{"compound": "La2FeHgO6", "space_group": "R-3", "system": "R-3 order with 57% unlike pairs", "method": "DFT (r2SCAN)", "volume per atom [Å3/atom]": 13.4}
{"compound": "hexagonal WO3", "space_group": "P6/mmm", "system": "-1% biaxial strain in the (11-20) plane", "measured": "unstrained WO3 (P6/mmm): volume = 14.99 Å³/atom (diffraction)", "method": "DFT-PBEsol", "volume per atom [Å3/atom]": 14.8}
{"compound": "Nb2Ni", "space_group": "No. 69", "method": "PET-OMat-S (machine-learned potential)", "volume per atom [Å3/atom]": 15.7}
{"compound": "CrHfN", "space_group": "No. 129", "system": "-1% uniaxial strain along [001]", "method": "PET-OMAD-S (machine-learned potential)", "volume per atom [Å3/atom]": 11.5}
{"compound": "cubic thallium manganese chloride", "method": "PET-OMat-S (machine-learned potential)", "volume per atom [Å3/atom]": 26.0}
{"compound": "ordered Sn0.5Ge0.5", "space_group": "No. 12", "method": "DFT (r2SCAN)", "volume per atom [Å3/atom]": 28.7}
{"compound": "La2Sb", "space_group": "I4/mmm", "system": "+2.4% biaxial strain in the (001) plane", "measured": "unstrained La2Sb (I4/mmm): volume = 32.32 Å³/atom (diffraction)", "method": "DFT (r2SCAN)", "volume per atom [Å3/atom]": 34.1}
{"compound": "Al3AuNb2", "space_group": "No. 166", "method": "DFT-PBEsol", "volume per atom [Å3/atom]": 15.8}
{"compound": "La2TiZnAs2O2", "space_group": "P-4m2", "system": "+0.75% uniaxial strain along [100]", "method": "DFT (r2SCAN)", "volume per atom [Å3/atom]": 19.3}
{"compound": "Hf2Sn", "space_group": "I4/mmm", "system": "+3% biaxial strain in the (001) plane", "method": "MACE-MPA-0 (machine-learned potential)", "volume per atom [Å3/atom]": 22.4}
{"compound": "Ag3Hf3Hg2MgTi3", "space_group": "No. 35", "system": "+1% uniaxial strain along [010]", "method": "PET-OMat-S (machine-learned potential)", "volume per atom [Å3/atom]": 19.5}
{"compound": "bismuth-IV", "space_group": "No. 64", "system": "-1% uniaxial strain along [010]", "measured": "unstrained Bi (R-3m): volume = 35.38 Å³/atom (diffraction)", "method": "DFT-PBEsol", "volume per atom [Å3/atom]": 30.8}
{"compound": "zinc germanium nitride (ZnGeN2)", "space_group": "No. 160", "measured": "ZnGeN2 (Pna21): volume = 11.40 Å³/atom (diffraction)", "method": "DFT-PBEsol", "volume per atom [Å3/atom]": 11.6}
{"compound": "HgTe", "space_group": "P63/mmc", "system": "at 2 GPa", "measured": "HgTe (F-43m) at ambient pressure: volume = 34.01 Å³/atom (diffraction)", "method": "CHGNet 0.3.0 (machine-learned potential)", "remark": "doubtful: it relaxed to a cell whose proportions differ from the given one's by over 8%", "volume per atom [Å3/atom]": 35.2}
{"compound": "Ga2GeIr2", "space_group": "No. 164", "method": "DFT-PBEsol", "remark": "doubtful: it relaxed to a cell whose proportions differ from the given one's by over 8%", "volume per atom [Å3/atom]": 15.8}
{"compound": "Sb3ScSe4Te2", "space_group": "No. 8", "system": "-3% uniaxial strain along [010]", "method": "HSE06+D3", "volume per atom [Å3/atom]": 28.8}